Calculations on Li2CaNbF8 in I-4, No. 82 with DFT-r2SCAN yield a zz component of the Ca electric-field-gradient tensor in its principal axis system of -1.58 ×10²¹ V/m², a η of the EFG at Ca of 0.00, an unsigned quadrupole coupling constant (QCC) of Ca of 1.56 MHz, a maximum calcium nuclear quadrupole resonance (NQR) frequency of 0.335 MHz, a zz component of the Nb electric-field-gradient tensor in its principal axis system of 13.6 ×10²¹ V/m² and a η of the EFG at Nb of 0.00.
Calculations on Ca3PdIn3Ge2 in P-62m, No. 189 with DFT-r2SCAN yield a palladium 4d occupation number per atom of 9.4, a Pd 4d-band center vs. EF (occupied states) of -3.06 eV, an indium 5s occupation number per atom of 1.2, an In 5s-band center vs. EF (occupied states) of -5.71 eV, an indium 5p occupation number per atom of 2.4 and an In 5p-band center vs. EF (occupied states) of -2.83 eV.
With DFT-r2SCAN, we obtain for Sc3AlO6 in R-3 a scandium 3d occupation number per atom of 1.2, a band center ε_3d − E_VBM of occupied Sc states of -2.25 eV, an aluminum 3p occupation number per atom of 0.6, a band center ε_3p − E_VBM of occupied Al states of -3.37 eV, an oxygen 2p occupation number per atom of 5.0 and a band center ε_2p − E_VBM of occupied O states of -1.85 eV.
With DFT-r2SCAN, we obtain for Sr2Ag3Au2 in C2/m, No. 12 a mean Bader charge on strontium atoms of 1.40 e, a mean Bader charge on silver atoms of -0.32 e and a mean Bader charge on gold atoms of -0.92 e.
When Cd(HF)(AsF6)2 (P21/c) is measured, the volume is 13.16 Å³/atom (200 K, diffraction). With DFT-r2SCAN, we obtain for Cd(HF)(AsF6)2 in P2_1/c, No. 14 a V/N of 13 Å^3/atom.
With r2SCAN+rVV10, we obtain for ordered W0.75Mo0.25SeS in P-6m2, No. 187 a tungsten 5d occupation number per atom of 5.0, a band center ε_5d − E_VBM of occupied W states of -3.39 eV, a molybdenum 4d occupation number per atom of 5.1, a band center ε_4d − E_VBM of occupied Mo states of -3.88 eV, a selenium 4p occupation number per atom of 4.2 and a band center ε_4p − E_VBM of occupied Se states of -3.61 eV.
With r2SCAN+rVV10, we obtain for C16H9ClO4 in P-1 a V/N of 10 Å^3/atom.
Calculations on InOF in Fddd with DFT-r2SCAN yield a fluorine 2p occupation number per atom of 5.6 and a band center ε_2p − E_VBM of occupied F states of -3.09 eV.
Calculations on KLaSiSe4 in P2_1, No. 4 with r2SCAN+rVV10 yield an electron effective mass mn* (density of states) of 2.2 mₑ, a conduction band effective density of states Nc at 300 K of 8.3e+19 per cm³, an energy offset of the second conduction band from the first of 0.30 eV, a mh* of 0.70 mₑ, a density-of-states mass md* for holes of 2.0 mₑ and an effective DOS Nv (T = 300 K) of 7e+19 per cm³.
With DFT-r2SCAN, we obtain for Pd2AuTe3 in P-3m1, No. 164 a mean Bader charge on palladium atoms of -0.14 e, a mean Bader charge on gold atoms of -0.13 e and a mean Bader charge on tellurium atoms of 0.14 e.
Calculations on ordered Y3PTe0.5S1.5 in C2/m, No. 12 with DFT-r2SCAN yield a plasma frequency of 3.25 eV, a r.m.s. Fermi speed of 5.41 ×10⁵ m/s, a figure of merit ρ0λ of 26.8 ×10⁻¹⁶ Ω m², a smallest intraband plasma frequency of 2.51 eV, a maximum Drude plasma frequency of 3.88 eV and a resistivity scaling figure of merit ρλ for the best axis of 19.7 ×10⁻¹⁶ Ω m².
With DFT-r2SCAN, we obtain for Nb4GeB2P in P-6m2, No. 187 an unscreened Drude plasma frequency ħω_p of 3.62 eV, a minimum unscreened ħω_p over polarizations of 2.83 eV, a position of the lowest plasmon resonance of 20.70 eV, a fraction of incident sunlight absorbed by an opaque specimen of 48 %, a daylight transmittance of a 10 nm film of 24 % and a width of the hyperbolic region of 0.00 eV.
Calculations on Bi14O16(SO2)(SO4)4 in C2, No. 5 with r2SCAN shifted to the HSE06 gap with spin–orbit coupling yield a refractive index n at 51° from [100] (λ = 589 nm) of 2.17, an index of refraction for b-polarized light (589 nm) of 2.36 and an index of refraction at 589 nm for light polarized 22° from the c-axis of 2.38.
Calculations on the 121Sb Mössbauer spectrum of Mg5Al2Sb6 in Pbam, No. 55 with r2SCAN+rVV10 yield a ⟨δ⟩ relative to InSb of 0.70 mm/s.
With DFT-r2SCAN, we obtain for Ba4InIrO8 in Cmmm an a-axis hole effective mass of 3.2 mₑ and a mh* (∥ c) of 3.6 mₑ.
With r2SCAN+rVV10, we obtain for SrAg5Te4 in Immm, No. 71 a shortest Ag–Te bond length of 2.78 Å and a shortest Sr–Te bond length of 3.28 Å.